First-principles data

Zr3Ge2 [P4/mbm]
functional: phonons alone in r2SCAN, at 300 K
r2SCAN electron mean free path at 300 K, including any spin-orbit correction: 4.1 nm
resistivity due to electron-phonon scattering at 300 K: 40.47 μΩ-cm

orthorhombic Ra₂Ge [Pnma, #62], (1 0 1) face
functional: r²SCAN
surface formation energy: 0.5 J/m^2

brownmillerite Sr₂In₂O₅
functional: r²SCAN
largest eigenvalue of κ_lat (r2SCAN, phonon BTE, T = 300 K): 2.60 W/mK
average lattice thermal conductivity κL at 300 K without isotope scattering (Boltzmann transport equation, r2SCAN): 2.50 W/mK
4-phonon to total scattering rate ratio for heat-carrying modes (phonon BTE, r2SCAN, 300 K): 8.4 %
phonon mean free path at which the normalized cumulative κL reaches 0.5 (BTE with r2SCAN, T = 300 K): 28.9 nm
phononic thermal conductivity κph parallel to the crystallographic a axis at 300 K from the BTE at the r2SCAN level: 2.39 W/mK
r2SCAN lattice thermal conductivity κL in the b direction at 300 K from the phonon Boltzmann equation: 2.50 W/mK

rhombohedral calcium magnesium dioxide (CaMgO₂) [R3̄m, #166]
functional: r²SCAN
bulk modulus K: 136 GPa

rhombohedral MnIrBr₆ [R3̄, #148]
functional: r²SCAN
bulk modulus K: 34 GPa

tetragonal copper indium ditelluride (CuInTe₂) [I4̄2d, #122]
functional: r²SCAN
atomic volume: 30 Å³/atom
expt.: volume = 29.33 Å³/atom (diffraction)

triclinic Ge₂Te₃ [P1̄, #2]
functional: r2SCAN+rVV10
modulus of rigidity: 7 GPa
Young's modulus: 17 GPa

rhombohedral ordered CdSe₀.₂S₀.₈ [R3m, #160]
functional: HSE
calculated band-gap energy: 1.7 eV

tetragonal Pb₂OF₂ [P4₂/nmc, #137], gap: HSE06, wavelength: 589, thickness: 500
functional: r2SCAN with spin-orbit coupling, by independent particles and with the shift to HSE06's gap
spread in the absorption edge across light polarizations with SOC: 0.20 eV
absorption coefficient at 589 nm with SOC: 0 per μm
solar cell efficiency limit η_max at 500 nm absorber thickness including spin-orbit interaction: 0.1 %
ε∞ (IPA+SOC): 4.10
Abbe number including spin–orbit coupling: 18.6

cubic ordered ZnTe₀.₇₅Se₀.₂₅ [P4̄3m, #215]
functional: r2SCAN+rVV10
magnetic moment per atom: 0.0 μ_B/atom

orthorhombic Sc₄P₃Se [Cmmm, #65]
functional: r²SCAN
calculated band-gap energy: 0.0 eV

tetragonal BaCd₄Ge₂ [P4₂/mnm, #136]
functional: GGA-PBEsol
ω_log: 8.0 meV
clean-limit London penetration depth: 66 nm
clean-limit coherence length: 211 nm
superconducting gap variation over the Fermi surface: 30 %
product λ⟨ω²⟩ of EPC constant and mean square phonon frequency: 79 meV²

ZrCu4Si2 [R-3m]
functional: r²SCAN
atomic volume: 14 Å³/atom

LuCd4O(BO3)3 [Cm], (111) surface
functional: r²SCAN
surface formation energy: 0.8 J/m^2

orthorhombic Re₃Os₁₃ [Amm2, #38]
functional: r²SCAN
atomic volume: 14 Å³/atom

rhombohedral Hg₂In₂Te [R3̄m, #166], (011̄2) face
functional: r2SCAN+rVV10
surface formation energy: 0.5 J/m^2